DFT results

* tetragonal lead titanium vanadium oxide (Pb2TiVO6) (P4/mmm, #123): DFT-LDA net magnetization 0.07 Bohr magnetons per atom
* trigonal indium gallium aluminum phosphide (InGaAlP3) (P3m1, #156): GW (G0W0@PBE) calculated Eg^dir 1.836 eV
* SrAl2SnO6 (R32): SevenNet-l3i5 (machine-learned potential) (remark: without LO-TO splitting) highest phonon wavenumber at q = 0 (without LO–TO splitting) 780 cm-1
* tetragonal barium calcium zirconium oxide (BaCaZr2O6) (P4/mmm, #123): DFT (PBEsol) calculated Eg^dir 3.487 eV
* vanadium tin selenide (VSnSe4), freestanding sheet, +1% in-plane uniaxial strain perpendicular to the shortest lattice vector: DFT (PBEsol) resulting in-plane strain in the transverse direction -0.228 %
* SrLa2Cu2O6 (I4/mmm), -3% uniaxial strain along [100]: DFT (PBEsol) length of lattice vector c 19.87 Å, crystallographic density Dx 6.876 g/cm³, mean nearest-neighbour distance 2.102 Å, minimum first-shell distance around O 1.856 Å, largest O–ligand distance in the first coordination shell 2.335 Å, mean transverse strain ε_trans 0.822 %; vs experiment: unstrained SrLa2Cu2O6 (I4/mmm): a = 3.865, c = 19.941 Å
* cubic silver selenide (Ag2Se) (Pn-3m, #224): DFT-LDA calculated energy band gap 1.48 eV; vs experiment: Ag2Se (P212121): band gap 0.2 eV (polycrystal)
* GeSb2STe3, sheet: r2SCAN meta-GGA (remark: doubtful) VBM depth below vacuum 5.07 eV